Simulation summary

beta-tin Si, substitutional antimony impurity (SbSi), 1/48 substitution by r2SCAN -> lattice parameter a 4.779 Å, c 2.733 Å, average distance from the dopant site to its 6 nearest neighbors 2.796 Å, volumetric strain based on volume per atom 2.202 %
In2GaSe3 [P1], Cd substituting for Ga (site 2 of 2), 1 in 6 by r2SCAN+D3(BJ) -> lattice parameter a 6.870 Å, b 6.866 Å, c 8.494 Å, average distance from the dopant site to its 4 nearest neighbors 2.660 Å, volumetric strain based on volume per atom 0.220 %
orthorhombic PtSi by PBEsol -> lattice parameter a 5.573 Å, b 3.609 Å, c 5.923 Å; vs experiment: a = 5.93 Å (oP8, on the paper's own axes)
AgAuF$_{4}$ [I4/mcm] by PBEsol -> lattice parameter a 5.705 Å, c 10.69 Å, calculated density 7.272 g/cc, average nearest-neighbor distance 2.038 Å, mean bond length at the Ag site for 8-fold coordination 2.481 Å; vs experiment: a = 5.791, c = 10.817 Å (synchrotron powder XRD)
RbAuC$_{2}$N$_{2}$ [R-3] by PBE -> lattice parameter a 8.019 Å, c 26.46 Å, calculated density 3.393 g/cc, average nearest-neighbor distance 1.622 Å, mean bond length at the Au site for 2-fold coordination 1.977 Å
NbSb$_{2}$ [C2/m] by PBEsol -> lattice parameter a 10.23 Å, b 3.616 Å, c 8.312 Å, calculated density 8.394 g/cc, average nearest-neighbor distance 2.840 Å, cell angle beta (conventional cell) 120.0 deg; vs experiment: a = 10.237, b = 3.631, c = 8.331 Å (polycrystal, 295 K, X-ray diffraction, on the paper's own axes), density 8.22 g/cm³ (monoclinic)
D019 WIr3 [P63/mmc], Mo substituting for W, 1 in 6 by r2SCAN -> lattice parameter a 5.515 Å, c 4.407 Å, average distance from the dopant site to its 12 nearest neighbors 2.739 Å, volumetric strain based on volume per atom -0.080 %
ordered AgCl$_{0.5}$Br$_{0.5}$ [R-3m], mercury-for-silver substitution (HgAg), 1/14 substitution by PBEsol -> lattice parameter a 3.971 Å, c 19.20 Å, average distance from the dopant site to its 6 nearest neighbors 2.995 Å, volumetric strain based on volume per atom 1.664 %
Ru4GeSi3 [R3], Mn substituting for Ru (next to 1 Ge, 6 Ru and 6 Si), 12.5% Mn by PBE (remark: doubtful: the cells may be in different spin or electronic states, so their differences needn't come from the stated change) -> lattice parameter a 6.709 Å, c 8.361 Å, average distance from the dopant site to its 13 nearest neighbors 2.703 Å, volumetric strain based on volume per atom -0.395 %
ordered In$_{0.5}$Al$_{0.5}$Sb [P-4m2], cadmium-for-indium substitution (CdIn), 12.5% Cd-doped, under -2.25% (001) epitaxial strain by PBEsol -> lattice parameter a 4.372 Å, c 6.515 Å, average distance from the dopant site to its 4 nearest neighbors 2.756 Å, volumetric strain based on volume per atom 0.324 %
Si$_{2}$CGe [Pmc2$_{1}$] by r2SCAN -> lattice parameter a 3.441 Å, b 6.092 Å, c 5.724 Å
Sn2GeSi3N8 [R3m] by PBEsol -> lattice parameter a 5.808 Å, c 14.60 Å, calculated density 5.914 g/cc, average nearest-neighbor distance 1.921 Å, mean bond length at the Sn site for 4-fold coordination 2.059 Å
Al$_{2}$Cu, film with its surfaces parallel to the (100) planes, with a thickness of about 9 Å by PBE -> lattice parameter a 4.839 Å, b 6.080 Å, average nearest-neighbor distance 2.487 Å, out-of-plane distance between the outermost atoms 7.328 Å
ordered MoS$_{1.75}$Se$_{0.25}$ [P3m1], nitrogen-for-sulfur substitution (NS) (site 5 of 7), 3.57% N substitution by PBE+D3(BJ) -> lattice parameter a 3.158 Å, c 24.20 Å, average distance from the dopant site to its 3 nearest neighbors 2.008 Å, volumetric strain based on volume per atom -0.858 %
Hf2ZrS3Se3, sheet by PBE -> lattice parameter a 3.721 Å, b 19.31 Å, out-of-plane distance between the outermost atoms 3.259 Å
Zr$_{2}$SnSiO$_{8}$ [I-4m2] by PBE -> lattice parameter a 6.803 Å, c 6.438 Å